1. TiIrAs [Pnma]: r2SCAN+rVV10 bulk modulus 219 GPa
2. Ti₂V₅Al [P4/mmm]: r2SCAN bulk modulus 130 GPa
3. GeSb₄Te₄ [P3̄m1]: r2SCAN+D4 bulk modulus 31 GPa
4. Nb₁₂VO₁₂ [Im3̄m]: r2SCAN bulk modulus 236 GPa
5. Ni3(PO4)2 [Cmce]: r2SCAN+U bulk modulus 168 GPa
6. Pb₃Fe₄O₉ [R3̄]: r2SCAN+U bulk modulus 74 GPa
7. Ru₂TaIn [Fm3̄m]: r2SCAN bulk modulus 242 GPa
8. MgAl2O4 [Cmmm]: r2SCAN bulk modulus 154 GPa; vs experiment: MgAl2O4 (cubic spinel, Fd-3m): bulk modulus 194 GPa (single crystal, high-pressure single-crystal XRD)
9. NaNi4O8 [C2/m]: r2SCAN bulk modulus 66 GPa
10. Cr₂Pt₄Si [I4/mmm]: r2SCAN bulk modulus 196 GPa
11. Zn₃Mo₂O₉ [P2₁/m]: r2SCAN bulk modulus 51 GPa
12. W3MnCo4B4 [Pm]: r2SCAN bulk modulus 305 GPa